{"formula": "Sn2Cs2Cl3Br3", "sg": "Pmm2, #25", "xc": "DFT (PBEsol)", "volume [Å³/atom]": 35.9}
{"formula": "Li2TaVO6", "sg": "R3", "case": "+1% uniaxial strain along [0001]", "xc": "MACE-MPA-0 (machine-learned potential)", "volume [Å³/atom]": 10.4}
{"formula": "GeSi5N8", "sg": "Pm", "case": "-1.6% uniaxial strain along [100]", "xc": "GFN1-xTB (tight binding)", "volume [Å³/atom]": 11.5}
{"formula": "GaIn3P3As", "sg": "R3m, #160", "case": "-2% biaxial strain in the (0001) plane", "xc": "GFN1-xTB (tight binding)", "volume [Å³/atom]": 24.9}
{"formula": "Re2W2Se7Te", "sg": "Pm, #6", "case": "+3% uniaxial strain along [100]", "xc": "PBE+D3(BJ)", "volume [Å³/atom]": 20.7}
{"formula": "Al8MoTi3", "sg": "Amm2, #38", "case": "+0.75% uniaxial strain along [100]", "xc": "DFT (PBEsol)", "volume [Å³/atom]": 15.4}
{"formula": "B20 manganese monosilicide", "xc": "DFT (PBEsol)", "volume [Å³/atom]": 11.2, "observed": "volume = 11.84 Å³/atom (diffraction)"}
{"formula": "Ru2CuNi", "sg": "Pmmm", "xc": "DFT (PBEsol)", "volume [Å³/atom]": 12.2}
{"formula": "In2Ga2SiO8", "sg": "C2/m", "xc": "DFT (PBE)", "volume [Å³/atom]": 12.7}
{"formula": "zinc-blende ZnS", "sg": "F-43m, #216", "case": "+2% uniaxial strain along [111]", "xc": "DFT (PBEsol)", "volume [Å³/atom]": 19.4, "observed": "unstrained ZnS (F-43m): volume = 19.09 Å³/atom (diffraction)"}
{"formula": "fcc iridium", "sg": "Fm-3m, #225", "case": "at 15 GPa", "xc": "rSCAN", "volume [Å³/atom]": 13.7, "observed": "Ir (Fm-3m) at ambient pressure: volume = 14.15 Å³/atom (diffraction)"}
{"formula": "ReCl6 (rhenium hexachloride)", "sg": "R-3, #148", "case": "-2% uniaxial strain along [0001]", "xc": "DFT-LDA", "remark": "doubtful", "volume [Å³/atom]": 21.0}